Relaxed structures from a DFT study of Pb on Ta's site in LiTaO3 (R3c)

They can include metastable forms and reference structures, such as a clean host or a free molecule. Learned potentials proposed many of the starting structures, and made any amorphous part.

A periodic cell (Li38O114PbTa37, atomic moments summing to 0.9 μB), relaxed in r2SCAN with forces of up to 0.14 eV/Å left:
190
Lattice="7.706 10.3812 4.6005 12.8434 -1.483 -4.6005 -5.1374 11.8642 -4.6005" pbc="T T T"
Li 7.706 10.383 -9.184
O 8.469 8.911 -7.614
O 6.064 10.476 -7.601
O 8.61 11.77 -7.614
Li 5.12 8.882 -6.866
Li 7.691 13.373 -6.864
Li 10.314 8.903 -6.845
Ta 10.273 5.939 -6.175
Ta 2.577 10.381 -6.174
Pb 7.726 10.383 -6.214
Ta 10.273 14.823 -6.177
O 12.201 3.009 -5.219
O 9.271 4.609 -5.218
O 6.785 5.72 -5.222
O 11.92 5.719 -5.217
O 4.488 7.453 -5.208
O 9.636 7.463 -5.212
O 6.636 8.866 -5.211
O 11.887 9.036 -5.202
O 1.567 9.062 -5.215
O -0.921 10.175 -5.219
O 4.215 10.167 -5.206
O 9.533 10.209 -5.182
O 1.925 11.914 -5.219
O 12.213 11.91 -5.217
O 6.928 12.052 -5.201
O 4.128 13.512 -5.22
O 9.268 13.508 -5.211
O 6.778 14.633 -5.21
O 11.925 14.621 -5.219
O 9.637 16.357 -5.216
O 11.844 17.96 -5.217
Li 10.278 2.967 -4.57
Li 2.558 7.417 -4.552
Li 0.007 11.858 -4.564
Li 10.302 11.885 -4.551
Li 7.714 16.32 -4.556
Li 12.838 16.313 -4.571
Li 7.721 7.374 -4.54
Li 12.848 7.399 -4.548
Li 5.096 11.872 -4.542
Ta 10.262 -0.001 -3.883
Ta 7.706 4.445 -3.882
Ta 12.844 4.448 -3.876
Ta 0.001 8.895 -3.877
Ta 10.271 8.921 -3.875
Ta 2.563 13.347 -3.876
Ta 12.847 13.345 -3.883
Ta -2.545 13.357 -3.89
Ta 7.709 13.352 -3.85
Ta 10.267 17.805 -3.885
Ta 15.42 17.78 -3.894
Ta 5.12 8.895 -3.84
O 8.611 -0.199 -2.923
O 5.79 1.532 -2.918
O 10.912 1.525 -2.922
O 3.576 3.13 -2.923
O 8.704 3.122 -2.92
O 13.85 3.125 -2.916
O 6.058 4.247 -2.923
O 11.193 4.235 -2.922
O 3.209 5.978 -2.919
O 8.342 5.983 -2.925
O 13.495 5.974 -2.921
O 0.995 7.569 -2.918
O 6.104 7.565 -2.868
O 11.296 7.568 -2.919
O -1.646 8.69 -2.915
O 3.457 8.691 -2.915
O 8.617 8.691 -2.928
O 13.777 8.692 -2.913
O 0.643 10.432 -2.925
O 5.799 10.428 -2.931
O 10.949 10.413 -2.867
O 16.056 10.432 -2.924
O -1.563 12.035 -2.916
O 3.586 12.025 -2.927
O 8.704 12.013 -2.925
O 13.845 12.024 -2.92
O 0.926 13.141 -2.916
O 11.194 13.134 -2.927
O 16.332 13.146 -2.919
O 6.067 13.173 -2.87
O -1.904 14.888 -2.925
O 3.219 14.876 -2.92
O 8.362 14.902 -2.92
O 13.49 14.882 -2.923
O 1.002 16.467 -2.917
O 6.142 16.475 -2.918
O 11.288 16.486 -2.921
O 16.417 16.455 -2.925
O 3.491 17.586 -2.923
O 8.626 17.599 -2.92
O 13.784 17.604 -2.91
O 10.915 19.331 -2.918
Li 7.702 1.48 -2.26
Li -0.003 5.93 -2.259
Li 10.275 5.936 -2.27
Li 15.412 5.931 -2.261
Li 2.566 10.387 -2.259
Li 0.005 14.826 -2.26
Li 10.28 14.833 -2.265
Li 15.415 14.827 -2.264
Li 7.708 19.28 -2.259
Li 5.125 5.923 -2.248
Li 7.71 10.374 -2.236
Li 12.859 10.376 -2.249
Li 5.136 14.842 -2.249
Ta 0.004 2.962 -1.575
Ta 5.145 2.973 -1.582
Ta 10.264 2.963 -1.582
Ta 2.563 7.411 -1.57
Ta 7.699 7.408 -1.571
Ta 12.831 7.417 -1.585
Ta 17.98 7.42 -1.576
Ta 0.008 11.851 -1.564
Ta 5.138 11.877 -1.568
Ta 10.294 11.856 -1.569
Ta 15.411 11.865 -1.58
Ta 2.575 16.306 -1.583
Ta 7.708 16.316 -1.576
Ta 12.846 16.301 -1.579
Ta 5.14 20.763 -1.578
O 1.94 0.054 -0.636
O 4.15 1.643 -0.629
O 1.669 2.773 -0.646
O 6.79 2.765 -0.619
O 4.496 4.502 -0.625
O 9.63 4.497 -0.626
O 1.559 6.085 -0.619
O 6.713 6.086 -0.603
O 11.843 6.086 -0.619
O 4.21 7.202 -0.618
O 9.355 7.206 -0.62
O 14.492 7.203 -0.624
O 1.92 8.944 -0.617
O 7.067 8.946 -0.616
O 12.208 8.948 -0.616
O 17.316 8.955 -0.646
O 4.141 10.537 -0.622
O 9.273 10.545 -0.616
O 14.404 10.543 -0.623
O 19.536 10.547 -0.634
O 1.665 11.662 -0.625
O 6.787 11.654 -0.619
O 11.927 11.675 -0.602
O 17.055 11.667 -0.628
O 4.485 13.388 -0.605
O 9.633 13.397 -0.623
O 14.762 13.397 -0.622
O 1.571 14.987 -0.617
O 6.704 14.997 -0.617
O 11.843 14.988 -0.623
O 4.223 16.101 -0.625
O 9.36 16.113 -0.622
O 1.921 17.835 -0.627
O 7.063 17.851 -0.622
O 4.141 19.416 -0.646
O 1.649 20.543 -0.635
Li 7.71 4.448 0.046
Li 2.573 4.453 0.036
Li 5.139 8.892 0.04
Li 10.279 8.897 0.035
Li 15.404 8.896 0.031
Li 2.57 13.346 0.046
Li 7.706 13.347 0.038
Li 12.846 13.351 0.047
Li 5.145 17.79 0.036
Ta 5.137 5.93 0.731
Ta 10.279 5.935 0.722
Ta 2.575 10.378 0.724
Ta 7.707 10.381 0.728
Ta 12.851 10.378 0.732
Ta 5.141 14.835 0.732
Ta 10.266 14.828 0.724
O 3.489 5.729 1.686
O 5.781 7.463 1.675
O 10.927 7.466 1.669
O 3.576 9.05 1.671
O 8.711 9.057 1.679
O 13.845 9.055 1.688
O 6.06 10.178 1.681
O 11.198 10.173 1.675
O 8.355 11.912 1.679
O 6.145 13.508 1.675
O 8.619 14.627 1.671
O 5.787 16.361 1.684
Li 7.704 7.412 2.331
Li 5.137 11.867 2.337
Li 10.28 11.864 2.333

A periodic cell (Li38O114PbTa37, charge -3), relaxed in r2SCAN:
190
Lattice="7.706 10.3812 4.6005 12.8434 -1.483 -4.6005 -5.1374 11.8642 -4.6005" pbc="T T T"
Li 7.709 10.382 -8.973
O 8.489 8.868 -7.673
O 6.01 10.461 -7.673
O 8.627 11.812 -7.673
Li 5.187 8.899 -6.843
Li 10.255 8.935 -6.843
Li 7.688 13.308 -6.846
Ta 10.267 5.94 -6.176
Ta 2.584 10.384 -6.176
Ta 10.275 14.816 -6.177
Pb 7.709 10.38 -5.936
O 12.207 3.003 -5.218
O 9.263 4.614 -5.213
O 6.751 5.698 -5.21
O 11.916 5.705 -5.221
O 4.295 7.364 -5.155
O 9.65 7.461 -5.204
O 6.477 8.597 -5.161
O 12.027 8.932 -5.155
O 1.557 9.075 -5.22
O -0.93 10.175 -5.218
O 4.209 10.16 -5.204
O 9.869 10.207 -5.159
O 1.939 11.919 -5.215
O 12.243 11.893 -5.211
O 6.78 12.337 -5.159
O 9.267 13.521 -5.204
O 4.134 13.551 -5.21
O 11.925 14.609 -5.214
O 6.804 14.845 -5.155
O 9.655 16.362 -5.221
O 11.85 17.965 -5.217
Li 7.745 7.335 -4.554
Li 5.053 11.873 -4.556
Li 10.329 11.936 -4.556
Li 10.281 2.969 -4.54
Li 12.881 7.339 -4.512
Li 2.49 7.421 -4.511
Li 0.006 11.857 -4.54
Li 12.841 16.312 -4.539
Li 7.756 16.381 -4.512
Ta 10.275 -0.005 -3.868
Ta 7.706 4.434 -3.869
Ta 12.859 4.443 -3.88
Ta 5.155 8.845 -3.874
Ta -0.009 8.888 -3.879
Ta 10.315 8.937 -3.873
Ta -2.569 13.349 -3.868
Ta 2.56 13.355 -3.869
Ta 7.655 13.359 -3.873
Ta 12.859 13.35 -3.869
Ta 10.275 17.809 -3.879
Ta 15.419 17.796 -3.868
O 8.62 8.702 -2.951
O 5.799 10.429 -2.95
O 8.706 12.01 -2.95
O 8.599 -0.184 -2.921
O 5.812 1.536 -2.917
O 10.911 1.56 -2.917
O 3.583 3.116 -2.927
O 8.708 3.146 -2.904
O 13.853 3.115 -2.916
O 6.053 4.25 -2.918
O 11.195 4.253 -2.935
O 3.199 5.939 -2.882
O 8.334 6 -2.934
O 13.523 5.96 -2.915
O 11.35 7.524 -2.906
O 0.973 7.556 -2.914
O -1.657 8.692 -2.917
O 3.414 8.656 -2.906
O 13.81 8.697 -2.882
O 0.659 10.426 -2.936
O 16.063 10.441 -2.928
O -1.532 12.018 -2.916
O 3.603 12.03 -2.934
O 13.845 12.012 -2.917
O 0.944 13.132 -2.905
O 11.189 13.111 -2.935
O 16.316 13.161 -2.917
O -1.886 14.892 -2.922
O 3.227 14.879 -2.919
O 13.473 14.863 -2.905
O 8.363 14.963 -2.906
O 0.997 16.445 -2.916
O 16.412 16.433 -2.92
O 6.117 16.507 -2.881
O 11.272 16.463 -2.935
O 3.48 17.586 -2.928
O 8.63 17.626 -2.914
O 13.746 17.564 -2.916
O 10.929 19.335 -2.917
O 6.052 7.547 -2.756
O 10.991 10.362 -2.754
O 6.083 13.233 -2.755
Li -0.003 5.917 -2.253
Li 10.276 5.939 -2.272
Li 15.428 5.933 -2.253
Li 2.579 10.376 -2.272
Li 7.708 10.38 -2.263
Li 10.271 14.823 -2.271
Li 7.699 19.289 -2.253
Li 7.731 1.499 -2.246
Li 5.114 5.899 -2.216
Li 12.885 10.372 -2.215
Li 0.007 14.799 -2.246
Li 15.386 14.839 -2.246
Li 5.125 14.867 -2.215
Ta 0.03 2.959 -1.568
Ta 5.142 2.96 -1.577
Ta 2.578 7.427 -1.584
Ta 7.694 7.417 -1.58
Ta 12.832 7.413 -1.584
Ta 17.975 7.439 -1.567
Ta 10.282 11.848 -1.58
Ta 5.151 11.874 -1.58
Ta 15.418 11.867 -1.577
Ta 2.566 16.313 -1.577
Ta 7.717 16.299 -1.583
Ta 5.122 20.741 -1.567
Ta 10.334 2.977 -1.545
Ta -0.015 11.808 -1.545
Ta 12.807 16.355 -1.544
O 1.708 2.785 -0.683
O 17.288 8.982 -0.684
O 4.132 19.374 -0.683
O 1.949 0.047 -0.635
O 4.169 1.628 -0.646
O 6.791 2.769 -0.61
O 4.507 4.501 -0.623
O 9.614 4.53 -0.639
O 1.552 6.082 -0.621
O 6.737 6.086 -0.577
O 11.856 6.094 -0.592
O 4.206 7.189 -0.598
O 9.362 7.226 -0.628
O 14.511 7.197 -0.622
O 1.923 8.934 -0.593
O 12.225 8.944 -0.598
O 7.072 8.952 -0.61
O 4.151 10.527 -0.626
O 9.265 10.543 -0.608
O 14.403 10.547 -0.622
O 19.539 10.559 -0.634
O 6.791 11.647 -0.609
O 1.689 11.656 -0.639
O 11.915 11.686 -0.577
O 17.059 11.691 -0.647
O 4.476 13.37 -0.578
O 9.615 13.389 -0.628
O 14.761 13.392 -0.61
O 1.576 14.981 -0.609
O 6.696 15.01 -0.597
O 11.824 14.955 -0.638
O 4.218 16.094 -0.624
O 9.348 16.116 -0.592
O 1.9 17.822 -0.647
O 7.065 17.863 -0.622
O 1.64 20.536 -0.635
Li 7.722 4.444 0.043
Li 2.585 4.456 0.033
Li 5.14 8.886 0.04
Li 10.287 8.901 0.04
Li 15.4 8.904 0.033
Li 2.563 13.336 0.043
Li 7.701 13.351 0.04
Li 12.843 13.358 0.042
Li 5.141 17.778 0.033
Ta 5.149 5.93 0.738
Ta 10.267 5.936 0.712
Ta 2.58 10.386 0.712
Ta 7.708 10.38 0.734
Ta 12.841 10.388 0.738
Ta 5.134 14.821 0.738
Ta 10.278 14.818 0.712
O 3.499 5.728 1.688
O 5.786 7.464 1.678
O 10.923 7.476 1.658
O 3.586 9.049 1.659
O 8.705 9.05 1.681
O 13.843 9.062 1.689
O 6.058 10.182 1.68
O 11.196 10.174 1.679
O 8.362 11.909 1.68
O 6.144 13.504 1.679
O 8.616 14.617 1.658
O 5.783 16.353 1.688
Li 7.7 7.405 2.349
Li 5.137 11.873 2.349
Li 10.287 11.859 2.349

A periodic cell (Li38O114PbTa37, charge -2, atomic moments summing to 0.9 μB), relaxed in r2SCAN:
190
Lattice="7.706 10.3812 4.6005 12.8434 -1.483 -4.6005 -5.1374 11.8642 -4.6005" pbc="T T T"
Li 7.706 10.385 -9.061
O 8.48 8.881 -7.646
O 6.025 10.463 -7.648
O 8.619 11.797 -7.648
Li 5.165 8.884 -6.842
Li 10.278 8.926 -6.837
Li 7.682 13.334 -6.838
Ta 10.268 5.942 -6.174
Ta 2.585 10.381 -6.174
Ta 10.271 14.817 -6.175
Pb 7.708 10.38 -6.063
O 12.205 3.008 -5.218
O 9.268 4.613 -5.213
O 6.764 5.71 -5.212
O 11.919 5.716 -5.219
O 4.382 7.401 -5.179
O 9.639 7.463 -5.203
O 6.564 8.742 -5.168
O 11.949 8.99 -5.18
O 1.562 9.067 -5.217
O -0.926 10.174 -5.217
O 4.215 10.168 -5.202
O 9.698 10.212 -5.165
O 1.934 11.915 -5.216
O 12.225 11.899 -5.213
O 6.86 12.19 -5.167
O 4.137 13.534 -5.211
O 9.269 13.512 -5.203
O 11.923 14.615 -5.215
O 6.791 14.75 -5.18
O 9.644 16.361 -5.219
O 11.846 17.961 -5.216
Li 10.279 2.968 -4.552
Li 0.004 11.86 -4.552
Li 12.842 16.311 -4.552
Li 2.528 7.418 -4.531
Li 7.727 7.358 -4.546
Li 12.862 7.375 -4.532
Li 5.084 11.878 -4.541
Li 10.315 11.909 -4.546
Li 7.733 16.347 -4.532
Ta 10.27 -0.002 -3.874
Ta 7.705 4.439 -3.872
Ta 12.855 4.447 -3.879
Ta -0.006 8.888 -3.879
Ta 5.161 8.87 -3.868
Ta 10.288 8.931 -3.867
Ta 7.672 13.341 -3.867
Ta 12.853 13.348 -3.872
Ta -2.567 13.351 -3.874
Ta 2.564 13.352 -3.872
Ta 10.272 17.805 -3.879
Ta 15.418 17.792 -3.874
O 8.604 -0.19 -2.922
O 5.802 1.535 -2.917
O 10.911 1.544 -2.915
O 3.579 3.122 -2.923
O 8.707 3.137 -2.911
O 13.849 3.121 -2.914
O 6.056 4.248 -2.917
O 11.196 4.249 -2.928
O 3.206 5.956 -2.897
O 8.341 5.992 -2.926
O 13.51 5.97 -2.916
O 11.322 7.546 -2.911
O 0.986 7.562 -2.915
O -1.652 8.692 -2.915
O 3.445 8.668 -2.912
O 8.623 8.698 -2.928
O 13.79 8.695 -2.897
O 0.652 10.426 -2.929
O 5.793 10.429 -2.928
O 16.059 10.436 -2.925
O -1.549 12.026 -2.913
O 3.59 12.027 -2.926
O 8.707 12.015 -2.927
O 13.844 12.017 -2.916
O 0.934 13.137 -2.913
O 11.192 13.123 -2.927
O 16.321 13.154 -2.917
O -1.896 14.891 -2.923
O 3.222 14.879 -2.918
O 8.356 14.929 -2.912
O 13.48 14.869 -2.913
O 16.414 16.442 -2.921
O 0.999 16.455 -2.916
O 6.126 16.492 -2.896
O 11.273 16.468 -2.927
O 3.485 17.586 -2.925
O 8.627 17.612 -2.916
O 13.76 17.574 -2.915
O 10.924 19.331 -2.915
O 6.084 7.551 -2.808
O 10.972 10.389 -2.807
O 6.068 13.202 -2.809
Li 7.719 1.493 -2.252
Li -0.003 5.924 -2.256
Li 10.276 5.938 -2.269
Li 15.421 5.93 -2.255
Li 2.576 10.375 -2.269
Li 0.005 14.812 -2.252
Li 10.27 14.825 -2.268
Li 15.396 14.833 -2.252
Li 7.703 19.285 -2.255
Li 5.122 5.91 -2.23
Li 7.708 10.38 -2.248
Li 12.872 10.375 -2.228
Li 5.128 14.854 -2.229
Ta 0.018 2.962 -1.569
Ta 5.14 2.961 -1.575
Ta 10.306 2.975 -1.559
Ta 2.578 7.426 -1.583
Ta 7.697 7.412 -1.572
Ta 12.831 7.414 -1.584
Ta 17.977 7.429 -1.569
Ta -0.004 11.832 -1.559
Ta 5.143 11.873 -1.571
Ta 10.284 11.854 -1.572
Ta 15.417 11.865 -1.575
Ta 2.567 16.313 -1.575
Ta 7.714 16.299 -1.583
Ta 12.821 16.333 -1.558
Ta 5.128 20.748 -1.569
O 1.69 2.781 -0.667
O 17.299 8.97 -0.667
O 4.136 19.391 -0.666
O 1.941 0.047 -0.632
O 4.158 1.633 -0.638
O 6.791 2.765 -0.614
O 4.501 4.5 -0.62
O 9.619 4.518 -0.63
O 1.56 6.088 -0.62
O 6.724 6.084 -0.587
O 11.849 6.09 -0.605
O 4.211 7.197 -0.603
O 9.359 7.219 -0.62
O 14.5 7.203 -0.621
O 1.922 8.941 -0.607
O 7.068 8.948 -0.61
O 12.216 8.945 -0.603
O 4.144 10.532 -0.619
O 9.27 10.542 -0.608
O 14.406 10.544 -0.619
O 19.542 10.554 -0.631
O 1.675 11.658 -0.63
O 6.788 11.653 -0.609
O 11.921 11.677 -0.588
O 17.059 11.68 -0.64
O 4.48 13.382 -0.589
O 9.622 13.392 -0.621
O 14.763 13.395 -0.615
O 1.572 14.983 -0.613
O 6.699 15.002 -0.603
O 11.831 14.966 -0.629
O 4.218 16.099 -0.62
O 9.354 16.113 -0.606
O 1.908 17.829 -0.64
O 7.065 17.853 -0.621
O 1.642 20.543 -0.631
Li 7.715 4.444 0.046
Li 2.579 4.456 0.036
Li 5.139 8.89 0.042
Li 10.283 8.9 0.041
Li 15.403 8.9 0.037
Li 2.564 13.342 0.045
Li 7.703 13.349 0.042
Li 12.846 13.353 0.045
Li 5.142 17.783 0.037
Ta 5.141 5.929 0.736
Ta 10.272 5.936 0.72
Ta 2.575 10.381 0.72
Ta 7.707 10.379 0.732
Ta 12.845 10.382 0.737
Ta 5.136 14.829 0.736
Ta 10.274 14.824 0.72
O 3.492 5.727 1.689
O 5.783 7.464 1.679
O 10.925 7.473 1.667
O 3.579 9.048 1.668
O 8.706 9.052 1.683
O 13.846 9.058 1.69
O 6.058 10.18 1.682
O 11.196 10.173 1.679
O 8.358 11.91 1.681
O 6.142 13.507 1.68
O 8.617 14.622 1.667
O 5.784 16.359 1.688
Li 7.701 7.407 2.343
Li 5.136 11.87 2.343
Li 10.284 11.861 2.342

A periodic cell (Li16O48PbTa15, charge +3), relaxed in HSE06 with forces of up to 0.16 eV/Å left:
80
Lattice="5.1374 -8.8982 0 -5.1374 -8.8982 0 -5.1374 -2.9661 -9.201" pbc="T T T"
Li -5.135 -11.854 -9.183
Ta -4.919 -5.875 -8.565
Ta -5.153 -14.805 -8.505
Ta -2.625 -10.334 -8.502
Ta -7.723 -10.281 -8.429
O -4.577 -13.229 -7.613
O -1.576 -11.664 -7.594
O -4.253 -4.405 -7.64
O -4.221 -19.28 -7.496
O -4.002 -16.037 -7.523
O -6.713 -15.1 -7.474
O -6.745 -11.623 -7.489
O -4.219 -10.565 -7.498
O -1.93 -8.842 -7.54
O -7.039 -8.732 -7.501
O -4.126 -7.24 -7.492
Li -5.176 -17.625 -7.097
Li -2.722 -13.133 -7.113
O -1.451 -14.604 -6.916
Li -5.11 -8.87 -6.862
Li -7.611 -13.382 -6.812
Pb 0.031 -11.923 -6.267
Ta -5.201 -11.859 -6.208
Ta -2.587 -7.453 -6.173
Ta -2.636 -16.43 -6.097
O -1.092 -13.846 -5.731
O -3.479 -12.185 -5.33
O -3.634 -17.723 -5.19
O -6.129 -13.193 -5.234
O -5.739 -10.371 -5.157
O -3.633 -8.732 -5.227
O -0.935 -7.861 -5.213
O -3.11 -5.927 -5.182
O -3.399 -14.931 -5.085
O -6.14 -7.698 -5.128
O -3.411 -3.166 -5.133
Li -2.893 -10.435 -4.71
O -1.05 -10.877 -4.615
Li -0.205 -6.013 -4.617
Li 2.574 -10.424 -4.488
Li -5.04 -6.078 -4.548
Ta -2.719 -13.512 -4.032
Ta -5.154 -8.904 -3.85
Ta -2.553 -4.407 -3.871
Ta 0.018 -8.846 -3.741
O -1.455 -11.798 -3.577
O -1.525 -14.543 -2.97
O 0.975 -13.59 -2.915
O -4.029 -10.255 -2.942
O 1.029 -10.198 -2.875
O -4.503 -7.371 -2.923
O -1.47 -5.733 -2.919
O -1.899 -2.914 -2.87
O -1.599 -18.037 -2.842
O -4.132 -13.472 -2.847
O -1.635 -9.018 -2.781
O 0.64 -7.376 -2.849
Li -5.119 -11.816 -2.374
Li 0.118 -11.883 -2.292
Li -2.58 -7.255 -2.302
Li 2.599 -7.398 -2.204
Ta -0.012 -14.82 -1.599
Ta 2.581 -10.381 -1.536
Ta -2.601 -10.166 -1.533
Ta -0.052 -5.869 -1.508
O -1.053 -16.103 -0.675
O -3.522 -11.721 -0.67
O -0.98 -10.633 -0.663
O -0.607 -13.29 -0.622
O 1.56 -11.697 -0.619
O 1.935 -8.848 -0.598
O -1.021 -7.194 -0.576
O -3.494 -6.144 -0.631
O 1.63 -6.112 -0.621
O -3.267 -8.804 -0.541
O -0.681 -4.381 -0.505
O -0.945 -1.723 -0.506
Li 2.479 -13.354 -0.14
Li -2.484 -13.395 -0.005
Li 5.013 -8.824 -0.003

A periodic cell (Li16O48PbTa15, charge +1), relaxed in HSE06 with forces of up to 0.25 eV/Å left:
80
Lattice="5.1374 -8.8982 0 -5.1374 -8.8982 0 -5.1374 -2.9661 -9.201" pbc="T T T"
Li -5.136 -11.83 -9.2
Li -0.066 -11.839 -9.116
Ta -5.148 -14.803 -8.505
Ta -7.723 -10.353 -8.461
Ta -2.597 -10.366 -8.479
Ta -5.126 -5.941 -8.49
O -4.515 -13.281 -7.56
O -4.094 -7.269 -7.556
O -4.369 -4.471 -7.597
O -4.228 -19.382 -7.497
O -4.105 -16.116 -7.545
O -6.738 -15.07 -7.494
O -1.607 -15.081 -7.507
O -6.723 -11.685 -7.526
O -1.606 -11.715 -7.549
O -4.217 -10.585 -7.51
O -7.048 -8.862 -7.473
O -1.91 -8.879 -7.509
Li -5.137 -17.681 -7.029
Li -2.564 -13.357 -7.023
Li -5.099 -8.902 -6.885
Li -2.53 -4.471 -6.846
Ta -2.598 -16.394 -6.209
Ta -5.173 -11.872 -6.199
Pb 0.003 -11.95 -6.176
Ta -2.587 -7.426 -6.2
O -1.07 -13.469 -5.276
O -3.651 -8.704 -5.263
O -3.662 -17.679 -5.245
O -3.312 -14.867 -5.185
O -6.12 -13.204 -5.235
O -3.521 -12.125 -5.249
O -5.753 -10.356 -5.195
O -0.962 -7.825 -5.211
O -6.136 -7.641 -5.174
O -3.146 -5.91 -5.21
O -3.362 -3.139 -5.148
Li -2.926 -10.39 -4.664
Li -5.077 -5.974 -4.561
Li -0.111 -5.964 -4.586
O -1.076 -10.761 -4.491
Li 2.565 -10.367 -4.549
Ta -2.593 -13.487 -4.061
Ta -5.166 -8.869 -3.884
Ta -2.546 -4.403 -3.874
Ta 0.004 -8.841 -3.761
O -1.566 -11.588 -3.38
O -4.046 -10.187 -2.98
O -1.484 -5.759 -2.953
O -1.622 -18.01 -2.895
O -1.572 -14.588 -2.874
O 0.975 -13.575 -2.911
O -4.127 -13.52 -2.877
O 1.045 -10.186 -2.899
O -4.518 -7.353 -2.925
O 0.685 -7.365 -2.885
O -1.882 -2.927 -2.868
O -1.599 -8.946 -2.737
Li 0.132 -11.86 -2.253
Li -5.061 -11.842 -2.293
Li -2.56 -7.274 -2.268
Li 2.602 -7.388 -2.19
Ta -0.013 -14.817 -1.578
Ta 2.597 -10.377 -1.563
Ta -2.599 -10.245 -1.557
Ta 0.002 -5.874 -1.573
O -3.543 -11.685 -0.723
O -1.014 -16.124 -0.628
O -0.627 -13.274 -0.638
O 1.564 -11.681 -0.628
O -0.956 -10.606 -0.644
O -3.265 -8.843 -0.564
O 1.947 -8.848 -0.614
O -1.022 -7.183 -0.596
O -3.502 -6.138 -0.605
O 1.637 -6.143 -0.607
O -0.641 -4.382 -0.626
O -0.915 -1.68 -0.586
Li -2.57 -13.333 -0.035
Li 2.559 -13.307 -0.009

A periodic cell (Li16O48PbTa15, net moment 1 μB), relaxed in HSE06 with forces of up to 0.11 eV/Å left:
80
Lattice="5.1374 -8.8982 0 -5.1374 -8.8982 0 -5.1374 -2.9661 -9.201" pbc="T T T"
Li -5.121 -11.885 -9.178
Li -2.573 -7.434 -9.175
Ta -5.153 -14.839 -8.492
Ta -7.683 -10.369 -8.487
Ta -2.592 -10.376 -8.486
Ta -5.117 -5.942 -8.483
O -4.221 -19.315 -7.622
O -1.653 -11.767 -7.571
O -4.398 -4.422 -7.606
O -4.104 -16.094 -7.505
O -6.772 -15.058 -7.522
O -1.6 -14.996 -7.486
O -4.539 -13.28 -7.544
O -6.721 -11.664 -7.482
O -4.216 -10.595 -7.512
O -1.936 -8.858 -7.529
O -7.046 -8.815 -7.537
O -4.121 -7.254 -7.519
Li -2.672 -13.367 -6.981
Li -5.154 -17.714 -6.873
Li -5.114 -8.903 -6.882
Li -2.544 -4.457 -6.854
Pb 0.043 -11.796 -6.267
Ta -2.538 -16.328 -6.188
Ta -5.125 -11.882 -6.17
Ta -2.567 -7.424 -6.174
O -3.562 -17.588 -5.21
O -3.116 -14.74 -5.229
O -6.101 -13.194 -5.199
O -3.463 -12.105 -5.232
O -5.747 -10.346 -5.206
O -0.724 -10.226 -5.165
O -3.566 -8.725 -5.207
O -6.049 -7.65 -5.216
O -0.923 -7.6 -5.225
O -3.177 -5.891 -5.221
O -3.357 -3.152 -5.175
O -0.913 -13.409 -5.084
Li -2.572 -10.394 -4.588
Li 2.587 -10.374 -4.552
Li -0.03 -5.963 -4.564
Li -5.031 -6.089 -4.506
Ta -5.139 -8.926 -3.88
Ta -0.019 -8.91 -3.879
Ta -2.588 -4.423 -3.886
Ta -2.649 -13.371 -3.8
O 0.888 -13.57 -2.957
O -1.633 -18.026 -2.92
O -4.268 -13.521 -2.891
O -1.915 -11.825 -2.948
O -4.12 -10.211 -2.909
O 1.013 -10.192 -2.916
O -1.635 -9.083 -2.879
O -4.53 -7.361 -2.94
O 0.621 -7.326 -2.944
O -1.582 -5.76 -2.897
O -1.932 -2.934 -2.88
O -1.637 -14.654 -2.828
Li 0.008 -11.865 -2.276
Li -2.591 -7.399 -2.294
Li 2.534 -7.437 -2.258
Li -0.034 -2.945 -2.219
Ta -0.004 -14.848 -1.57
Ta -2.56 -10.374 -1.58
Ta 2.566 -10.386 -1.574
Ta -0.04 -5.951 -1.582
O -3.479 -6.138 -0.665
O -1.005 -16.149 -0.617
O -0.618 -13.307 -0.608
O -3.56 -11.707 -0.643
O 1.561 -11.691 -0.616
O -0.926 -10.606 -0.625
O -3.186 -8.855 -0.613
O 1.93 -8.846 -0.641
O -1.001 -7.267 -0.613
O 1.614 -6.16 -0.615
O -0.633 -4.41 -0.603
O -0.926 -1.709 -0.629
Li -5.144 -8.912 -0.035
Li -2.565 -4.44 -0.012
